Calculated properties

- KGaV2O7 (space group P21/c, monoclinic), temperature: 300: Boltzmann equation in PBEsol mean lattice thermal conductivity at 300 K by the Boltzmann equation in PBEsol 1.11 W/(m K), lattice thermal conductivity in its worst direction at 300 K by the Boltzmann equation in PBEsol 0.90 W/(m K), ratio of the best direction's lattice thermal conductivity to the worst's at 300 K by the Boltzmann equation in PBEsol 1.59, mean width of the phonons, as a share of their frequency, at 300 K by the Boltzmann equation in PBEsol 7.67 %, share of the lattice thermal conductivity that is tunnelling between modes at 300 K by the Boltzmann equation in PBEsol 63.39 %
- Ag2MgGeTe4 (space group I-4, tetragonal), temperature: 300: Boltzmann equation in PBEsol mean lattice thermal conductivity at 300 K by the Boltzmann equation in PBEsol 1.09 W/(m K), lattice thermal conductivity in its worst direction at 300 K by the Boltzmann equation in PBEsol 1.07 W/(m K), ratio of the best direction's lattice thermal conductivity to the worst's at 300 K by the Boltzmann equation in PBEsol 1.03, mean width of the phonons, as a share of their frequency, at 300 K by the Boltzmann equation in PBEsol 3.52 %, share of the lattice thermal conductivity that is tunnelling between modes at 300 K by the Boltzmann equation in PBEsol 6.56 %
- delafossite CuScO2 (space group R-3m), temperature: 300: Boltzmann equation in PBEsol mean lattice thermal conductivity at 300 K by the Boltzmann equation in PBEsol 13.62 W/(m K), lattice thermal conductivity in its worst direction at 300 K by the Boltzmann equation in PBEsol 12.90 W/(m K), ratio of the best direction's lattice thermal conductivity to the worst's at 300 K by the Boltzmann equation in PBEsol 1.17, mean width of the phonons, as a share of their frequency, at 300 K by the Boltzmann equation in PBEsol 3.31 %, share of the lattice thermal conductivity that is tunnelling between modes at 300 K by the Boltzmann equation in PBEsol 1.26 %
- delafossite copper aluminum oxide (space group R-3m, rhombohedral), temperature: 300, grain: 20: Boltzmann equation in PBEsol mean lattice thermal conductivity at 300 K by the Boltzmann equation in PBEsol 59.26 W/(m K), lattice thermal conductivity in its worst direction at 300 K by the Boltzmann equation in PBEsol 53.96 W/(m K), ratio of the best direction's lattice thermal conductivity to the worst's at 300 K by the Boltzmann equation in PBEsol 1.29, mean width of the phonons, as a share of their frequency, at 300 K by the Boltzmann equation in PBEsol 2.18 %, share of the lattice thermal conductivity that is tunnelling between modes at 300 K by the Boltzmann equation in PBEsol 0.28 %, mean lattice thermal conductivity in grains of 20 nm at 300 K by the Boltzmann equation in PBEsol 16.20 W/(m K) [measured: thermal conductivity 3.5 W/(m K) (delafossite, 298 K, bulk material)]
- Be2SiO4 (space group R-3), temperature: 300: Boltzmann equation in PBEsol mean lattice thermal conductivity at 300 K by the Boltzmann equation in PBEsol 54.04 W/(m K), lattice thermal conductivity in its worst direction at 300 K by the Boltzmann equation in PBEsol 45.20 W/(m K), ratio of the best direction's lattice thermal conductivity to the worst's at 300 K by the Boltzmann equation in PBEsol 1.59, mean width of the phonons, as a share of their frequency, at 300 K by the Boltzmann equation in PBEsol 0.34 %, share of the lattice thermal conductivity that is tunnelling between modes at 300 K by the Boltzmann equation in PBEsol 1.59 %
- CoBO3 (space group R-3c, rhombohedral), temperature: 300: Boltzmann equation in PBEsol mean lattice thermal conductivity at 300 K by the Boltzmann equation in PBEsol 58.61 W/(m K), lattice thermal conductivity in its worst direction at 300 K by the Boltzmann equation in PBEsol 56.10 W/(m K), ratio of the best direction's lattice thermal conductivity to the worst's at 300 K by the Boltzmann equation in PBEsol 1.07, mean width of the phonons, as a share of their frequency, at 300 K by the Boltzmann equation in PBEsol 0.57 %, share of the lattice thermal conductivity that is tunnelling between modes at 300 K by the Boltzmann equation in PBEsol 0.54 %
- β-lead tellurite, temperature: 300: Boltzmann equation in PBEsol mean lattice thermal conductivity at 300 K by the Boltzmann equation in PBEsol 0.83 W/(m K), lattice thermal conductivity in its worst direction at 300 K by the Boltzmann equation in PBEsol 0.81 W/(m K), ratio of the best direction's lattice thermal conductivity to the worst's at 300 K by the Boltzmann equation in PBEsol 1.08, mean width of the phonons, as a share of their frequency, at 300 K by the Boltzmann equation in PBEsol 6.18 %, share of the lattice thermal conductivity that is tunnelling between modes at 300 K by the Boltzmann equation in PBEsol 34.41 %
- Sr4PtAs2 (space group I-42d, tetragonal), temperature: 300: Boltzmann equation in PBEsol mean lattice thermal conductivity at 300 K by the Boltzmann equation in PBEsol 1.01 W/(m K), lattice thermal conductivity in its worst direction at 300 K by the Boltzmann equation in PBEsol 0.94 W/(m K), ratio of the best direction's lattice thermal conductivity to the worst's at 300 K by the Boltzmann equation in PBEsol 1.23, mean width of the phonons, as a share of their frequency, at 300 K by the Boltzmann equation in PBEsol 2.66 %, share of the lattice thermal conductivity that is tunnelling between modes at 300 K by the Boltzmann equation in PBEsol 22.49 %
- LiFe2Rh3O8 (space group P4332), temperature: 300, grain: 50: Boltzmann equation in PBEsol (remark: without scattering by spins) mean lattice thermal conductivity at 300 K by the Boltzmann equation in PBEsol 17.38 W/(m K), lattice thermal conductivity in its worst direction at 300 K by the Boltzmann equation in PBEsol 17.38 W/(m K), ratio of the best direction's lattice thermal conductivity to the worst's at 300 K by the Boltzmann equation in PBEsol 1.00, mean lattice thermal conductivity in grains of 50 nm at 300 K by the Boltzmann equation in PBEsol 4.59 W/(m K)
- 3R-CuRhO2, temperature: 300: Boltzmann equation in PBEsol mean lattice thermal conductivity at 300 K by the Boltzmann equation in PBEsol 63.14 W/(m K), lattice thermal conductivity in its worst direction at 300 K by the Boltzmann equation in PBEsol 60.60 W/(m K), ratio of the best direction's lattice thermal conductivity to the worst's at 300 K by the Boltzmann equation in PBEsol 1.06, mean width of the phonons, as a share of their frequency, at 300 K by the Boltzmann equation in PBEsol 0.77 %, share of the lattice thermal conductivity that is tunnelling between modes at 300 K by the Boltzmann equation in PBEsol 0.14 %
- Ba4Al6O13 (space group I-43m, cubic), temperature: 300: Boltzmann equation in PBEsol mean lattice thermal conductivity at 300 K by the Boltzmann equation in PBEsol 1.32 W/(m K), lattice thermal conductivity in its worst direction at 300 K by the Boltzmann equation in PBEsol 1.32 W/(m K), ratio of the best direction's lattice thermal conductivity to the worst's at 300 K by the Boltzmann equation in PBEsol 1.00, mean width of the phonons, as a share of their frequency, at 300 K by the Boltzmann equation in PBEsol 5.72 %, share of the lattice thermal conductivity that is tunnelling between modes at 300 K by the Boltzmann equation in PBEsol 41.60 %
- Ag2ZnSiTe4 (space group I-4, tetragonal), temperature: 300: Boltzmann equation in PBEsol mean lattice thermal conductivity at 300 K by the Boltzmann equation in PBEsol 1.69 W/(m K), lattice thermal conductivity in its worst direction at 300 K by the Boltzmann equation in PBEsol 1.62 W/(m K), ratio of the best direction's lattice thermal conductivity to the worst's at 300 K by the Boltzmann equation in PBEsol 1.07, mean width of the phonons, as a share of their frequency, at 300 K by the Boltzmann equation in PBEsol 3.35 %, share of the lattice thermal conductivity that is tunnelling between modes at 300 K by the Boltzmann equation in PBEsol 5.03 %
- zinc-blende ZnS (space group F-43m, cubic), temperature: 300: Boltzmann equation in PBEsol mean lattice thermal conductivity at 300 K by the Boltzmann equation in PBEsol 40.98 W/(m K), lattice thermal conductivity in its worst direction at 300 K by the Boltzmann equation in PBEsol 40.98 W/(m K), ratio of the best direction's lattice thermal conductivity to the worst's at 300 K by the Boltzmann equation in PBEsol 1.00, mean width of the phonons, as a share of their frequency, at 300 K by the Boltzmann equation in PBEsol 1.53 %, share of the lattice thermal conductivity that is tunnelling between modes at 300 K by the Boltzmann equation in PBEsol 1.16 % [measured: thermal conductivity 27.2 W/(m K) (298 K, multispectral-grade CVD)]
- cubic scandium oxide (space group Ia-3, cubic), temperature: 300: Boltzmann equation in PBEsol mean lattice thermal conductivity at 300 K by the Boltzmann equation in PBEsol 13.19 W/(m K), lattice thermal conductivity in its worst direction at 300 K by the Boltzmann equation in PBEsol 13.19 W/(m K), ratio of the best direction's lattice thermal conductivity to the worst's at 300 K by the Boltzmann equation in PBEsol 1.00, mean width of the phonons, as a share of their frequency, at 300 K by the Boltzmann equation in PBEsol 1.20 %, share of the lattice thermal conductivity that is tunnelling between modes at 300 K by the Boltzmann equation in PBEsol 9.00 % [measured: thermal conductivity 18 W/(m K) (295 K)]